{"formula": "BaIn2Ga2", "sg": "I4/mmm", "xc": "HSE06", "computed band gap [eV]": 0.00}
{"formula": "CdInPSe", "sg": "R3m", "xc": "MVS", "computed band gap [eV]": 1.77}
{"formula": "AgSnBr3", "sg": "P1", "case": "using the AgSnCl3 cell parameters", "xc": "ωB97X", "computed band gap [eV]": 7.11}
{"formula": "K2HSBr", "sg": "P21/m", "xc": "LDA+SOC", "computed band gap [eV]": 3.10}
{"formula": "GaAl2N3", "sg": "I-4m2", "case": "-4.5% uniaxial strain along [001]", "measured": "GaAl2N3 (alloy, P63mc): band gap = 4.87 eV (film, optical transmittance and reflectance)", "xc": "PBE0", "computed band gap [eV]": 5.12}
{"formula": "WV3N4", "sg": "P3m1", "xc": "HSE06", "computed band gap [eV]": 0.00}
{"formula": "CdHg2Te3", "sg": "I-4m2", "xc": "PBEsol", "computed band gap [eV]": 0.00}
{"formula": "In3Te2", "sg": "C2/m", "xc": "HSE06", "computed band gap [eV]": 0.00}
{"formula": "SrAg2P", "sg": "I-4m2", "xc": "optB88-vdW", "computed band gap [eV]": 0.00}
{"formula": "AuCd2InS4", "sg": "I-42m", "xc": "PBEsol", "remark": "doubtful: the gap is so narrow that the bands may be crossed or inverted", "computed band gap [eV]": 0.03}
{"formula": "MnZn12", "sg": "Im-3", "xc": "PBEsol+DMFT", "computed band gap [eV]": 0.00}
{"formula": "Zn7Se2S4Te", "sg": "Cm", "xc": "HSE06", "computed band gap [eV]": 1.95}
{"formula": "ordered MgS0.25Te0.75", "sg": "Pmm2", "xc": "evGW@r2SCAN", "computed band gap [eV]": 3.64}
{"formula": "NiAu", "sg": "P4/nmm", "case": "at a pressure of 2 GPa", "xc": "WC", "computed band gap [eV]": 0.00}
{"formula": "BaSrGeTe5", "sg": "P1", "xc": "optB88-vdW", "computed band gap [eV]": 0.00}
{"formula": "ordered W0.5Mo0.5S2", "sg": "P-6m2", "case": "(0001)-plane biaxial strain: +1.5%", "measured": "unstrained W0.5Mo0.5S2 (alloy, P63/mmc): band gap = 1.4 eV (photoluminescence at ambient conditions)", "xc": "GFN1-xTB (tight binding)", "remark": "doubtful: it relaxed to a cell whose proportions differ from the given one's by over 8%", "computed band gap [eV]": 0.64}